formula  symmetry  system  method  mean atomic volume [Å³/atom]  measured
cubic BaSb<sub>2</sub>  #205  -  PBE+D3(BJ)  44.4  BaSb2 (P21/m): volume = 34.73 Å³/atom (293 K, diffraction)
monoclinic Mg<sub>2</sub>S<sub>3</sub>SeSn<sub>2</sub>  #8  -  LDA  21.4  -
monoclinic Li<sub>3</sub>Ni<sub>2</sub>O<sub>6</sub>Sb  #12  C2/m order with 56% unlike pairs  MACE-MPA-0 (machine-learned potential)  9.8  -
monoclinic GeNi<sub>3</sub>O<sub>4</sub>  #8  -  rev-vdW-DF2  9.8  -
trigonal Al<sub>2</sub>As<sub>3</sub>In  #156  -  LAK  25.6  -
orthorhombic O<sub>2</sub>PdZn  #53  -1% biaxial strain in the (010) plane  MACE-MPA-0 (machine-learned potential)  12.5  -
trigonal Cd<sub>4</sub>SSe<sub>2</sub>Te  #156  -  Stillinger-Weber (force field)  28.4  -
orthorhombic Fe<sub>5</sub>Ni<sub>3</sub>  #65  -1.2% biaxial strain in the (100) plane  SevenNet-l3i5 (machine-learned potential)  11.2  -
coesite (silica)  #15  +0.75% biaxial strain in the (001) plane  r2SCAN  11.6  unstrained SiO2 (C2/c): volume = 12.71 Å³/atom (diffraction)
hexagonal AsCaHg  #194  -  LDA  22.2  -
NbN  P63mc  -  PBE  13.1  NbN (Fm-3m): volume = 10.57 Å³/atom (diffraction)
cubic IO<sub>4</sub>Tl  #216  -  r2SCAN  23.0  -
rhombohedral GeHfMg<sub>2</sub>O<sub>6</sub>  #146  -  r2SCAN  10.5  -
cubic As<sub>4</sub>Si<sub>3</sub>  #220  -  PBE  21.7  -
monoclinic N<sub>3</sub>NbTa<sub>2</sub>  #8  -1.6% biaxial strain in the (001) plane  LDA  10.2  -
monoclinic Ag<sub>5</sub>CuSn<sub>2</sub>  #6  +3% uniaxial strain along [100]  PBE  18.8  -